DFT results

DFT (LDA) predicts that H2NiO2 (P3m1) (remark: not the ground state) has a net spin moment of 0.40 μB/atom.
DFT-PBE predicts that LiYF4 (YLF) (No. 166) has a CBM effective mass of 0.61 m₀.
PBE0@PBE predicts that ordered In0.75Ga0.25P (No. 215) has a computed bandgap energy of 2.31 eV. Experimentally, In0.75Ga0.25P (P63mc) has a band gap of 1.6 eV (nanostructure, 10 K, photoluminescence assigned to band-to-band emission).
PET-OMat-S (machine-learned potential) predicts that HfTiV2Si4 (No. 6) has a min. optical phonon freq. at Γ (imag. as negative) of 135.3 cm⁻¹.
PBE+D3(BJ) predicts that AgInI4 (P-3m1) (remark: doubtful) has a cell parameter along the c axis of 25.85 angstrom.
DFT-PBE gives Mg5Ge3H (I4/mcm) a mass per unit volume of 3.504 g cm⁻³, an average distance from each atom to its closest neighbor of 2.345 angstrom, an a-axis lattice constant of 6.930 angstrom, a cell parameter along the c axis of 13.44 angstrom and a d_avg (Mg site to first-shell neighbours) of 2.399 angstrom.
PET-OMat-S (machine-learned potential) predicts that cubic mercury telluride (No. 216) has a formation energy from the elements of -0.16 eV atom⁻¹. Experimentally, it has a formation enthalpy of -7.6 kcal/mol, or -0.165 eV/atom (298 K).
PET-OMat-S (machine-learned potential) gives rock-salt LaAs (Fm-3m) (remark: without LO-TO splitting) an ω_max(Γ) of 111 cm⁻¹.
DFT-PBEsol predicts that hcp Y (P63/mmc) has an average v_F of 2.645 10⁵ m/s.
DFT-PBEsol predicts that ordered Hf0.5Zr0.5O2 (No. 7) (-0.8% biaxial strain parallel to (001)) has a d_max from Zr to its first coordination shell of 2.233 angstrom and a strain along the (001) plane normal of 0.571 %.
DFT (LDA) gives cinnabar-type mercuric oxide a min. optical phonon freq. at Γ (imag. as negative) of 38.32 cm⁻¹.
DFT-PBEsol gives YAgTi2O6 (Pmn21) (remark: doubtful) a CBM effective mass of 1.17 m₀.
DFT-PBEsol predicts that Ni4AgCuSn2 (No. 123) has a bulk modulus K of 164 GPa.
DFT-PBEsol gives chalcopyrite ZnGeAs2 (I-42d) a volume per atom of 22.4 Å³/atom. When it is measured, the volume is 22.40 Å³/atom (diffraction).
PET-OMat-S (machine-learned potential) gives LaFe5 (No. 191) a C44 of 52.13 GPa, a ν (Hill average) of 0.292, a polycrystalline longitudinal sound velocity of 4.467 km s⁻¹, a speed of sound (shear waves, polycrystal) of 2.421 km s⁻¹ and a θ_D^el of 323.1 K.
DFT-PBEsol predicts that Cu2CdSnTe4 (No. 121) (at 1.5 GPa) has a volume per atom of 28.7 Å³/atom.
MACE-MPA-0 (machine-learned potential) gives LiBiZrTiO6 (No. 8) a bulk modulus K of 50 GPa.
DFT-PBEsol gives vacancy-ordered double perovskite cesium platinum iodide (+1.6% biaxial strain parallel to (111)) a volume per atom of 40.9 Å³/atom. When unstrained Cs2PtI6 (Fm-3m) is measured, the volume is 38.59 Å³/atom (diffraction).
DFT-PBE predicts that hexagonal gallium nitride ([0001], [11-20] shear strain component = +5.4%) has a min. optical phonon freq. at Γ (imag. as negative) of 137.5 cm⁻¹, a mean electronic dielectric constant ε_∞ of 6.025 and a directionally averaged long-wavelength refractive index of 2.455. In experiments on unstrained GaN (P63mc), the electronic permittivity is 5.5. In experiments on unstrained GaN (wurtzite, P63mc), the refractive index is 2.29 (at 1240 nm).
DFT-PBE predicts that Y2CoSi2 (No. 12) has a largest single-site spin moment (m_max) of 0.010 Bohr magnetons.
DFT-PBE predicts that monoclinic cobalt monogermanide has a minimum first-shell coordination distance d_min of Co of 2.375 angstrom and a d_max from Co to its first coordination shell of 2.713 angstrom.
MS2 predicts that simple cubic antimony has an average v_F of 15.59 10⁵ m/s.
DFT-PBE predicts that ordered Sc0.75Al0.25N (No. 166) (-1.5% uniaxial deformation along [11-20], cell otherwise fixed) has an average distance from each atom to its closest neighbor of 2.178 angstrom, a minimum first-shell coordination distance d_min of Al of 2.107 angstrom and a d_max from Al to its first coordination shell of 2.142 angstrom.
DFT-PBEsol predicts that W2Ta (Fmmm) (remark: without LO-TO splitting) has an ω_max(Γ) of 195 cm⁻¹.
DFT-PBE gives MgSiO3 (R3c) an ε_s of 14.0. Experimentally, MgSiO3 (phase not stated) has a static permittivity of 6 (ceramic, at 1 MHz).
GFN1-xTB (tight binding) predicts that ordered Ge0.125Si0.875 (No. 215) (-1% [111] uniaxial strain) has a strain energy E_s of 0.941 meV per atom and a uniaxial normal stress (compression negative) of -1.352 GPa.
DFT-r2SCAN gives MgAlGaO4 (No. 74) a computed bandgap energy of 4.78 eV.
DFT-PBE gives SrFeO2 (No. 123) (using the CaFeO2 cell parameters) an electronic DOS in a window of about ±0.2 eV centered on the Fermi energy of 0.441 states/eV per atom, an average v_F of 3.614 10⁵ m/s, an electron spin polarization in an energy window around E_F of -62.58 % and a largest single-site spin moment (m_max) of 2.653 Bohr magnetons. When SrFeO2 (P4/mmm) is measured, the ordered moment is 3.6 μB (for Fe, at 10 K, by neutron diffraction, on a powder).
DFT-PBE gives ZrTa2C3 (No. 15) an electronic DOS in a window of about ±0.4 eV centered on the Fermi energy of 0.291 states/eV per atom and an energy relative to the Immm ordering of 0.244 meV per atom.
SevenNet-0 (machine-learned potential) predicts that FeCoF4 (No. 65) (-1.6% [010] uniaxial strain) has a min. optical phonon freq. at Γ (imag. as negative) of 55.38 cm⁻¹.
PBEsol+D3(BJ) predicts that Cu6GaPb (No. 25) (remark: doubtful: it includes the strain energy of another functional's geometry) has a formation energy from the elements of 0.05 eV atom⁻¹.
DFT-PBEsol gives GaSnTe2 (No. 123) a formation energy from the elements of -0.21 eV atom⁻¹.